First-principles data

[r2SCAN meta-GGA] O4 Tl2 U1 (space group #55), no spin: E_form = -2.25 eV per atom
[r2SCAN meta-GGA] Cl1 La1 Mo1 O4 (space group #14): magnetic moment = 0.00 μB/atom
[PET-MAD] Be8Hf9Te8 (space group P-3m1), (0001) surface: ΔE_ads of undissociated CH4 (relaxed and computed with an ML potential) = -0.42 eV
[r2SCAN meta-GGA] (100) H3 K1 O4 Ti1 surface (space group #198) (remark: perhaps lowered by a distortion): surface formation energy = 0.24 J m⁻²
[HSE06 hybrid DFT] Cu6 S9 Si2 Sn1 (space group #9): calculated band gap Eg = 1.50 eV
[a learned potential, on slabs that it relaxed and DFT didn't] Cu1 Na1 S1 (space group #198): area-weighted surface energy of the Wulff shape (MLIP-relaxed slabs, no DFT relaxation) = 0.42 J m⁻², area fraction of the dominant facet family in the Wulff shape (MLIP-relaxed slabs, no DFT relaxation) = 45 %, Wulff shape flatness (MLIP-relaxed slabs, no DFT relaxation) = 1, equilibrium morphology elongation (slabs optimised with an ML potential, not with DFT) = 1, equilibrium morphology sphericity (slabs optimised by ML potential, not by DFT) = 0.96
[r2SCAN meta-GGA] Ca3 Co4 Si4 (space group #217): ρ = 4.37 g/cm3, energy relative to competing phases = 8 meV atom⁻¹, cohesive energy (E_coh) = 4.49 eV per atom, DOS at the Fermi level = 0.64 per eV per atom
[HSE06 hybrid DFT] Cu1 Er1 O2 (space group #194): E_form = -2.56 eV per atom
[r²SCANh] Cu2 S4 Sn1 Zn1 (space group #121): E_form = -0.61 eV per atom; vs observed: Cu2 S4 Sn1 Zn1 (I-4): formation enthalpy = -468 kJ/mol (at 298 K, by reaction calorimetry from simple sulphides)
[r²SCAN+U] B2 Hf1 Ni1 O6 (space group #34): shear modulus μ = 65 GPa, Young's modulus E = 169 GPa
[r2SCAN meta-GGA] Cu2 Ge1 Si1 Ti2 (space group #129): volume = 14.1 Å³/atom
[an optimally tuned hybrid with spin-orbit coupling] Bi1 O6 Sc1 Sn1 (space group #150): calculated band gap Eg = 3.21 eV
[r2SCAN meta-GGA] Al1 C2 V3 (space group #194): volume = 10.9 Å³/atom
[r2SCAN meta-GGA] hexagonal Pd2Ge (space group #189): ρ = 10.49 g/cm3, energy relative to competing phases = -64 meV atom⁻¹, cohesive energy (E_coh) = 4.54 eV per atom, DOS at the Fermi level = 0.21 per eV per atom; vs observed: density = 10.69 g/cm³ (Fe2P type, X-ray density)
[HSE06 hybrid DFT] Cd3Ga2Ge3O12 garnet: calculated band gap Eg = 3.74 eV
[band alignment in G0W0 (on r²SCAN's bands)] (110) cubic BAs surface (space group #216): E_vac − E_VBM at the G0W0 level = 5.98 eV, electron affinity χ of the lowest-energy surface from G_0W_0 = 3.92 eV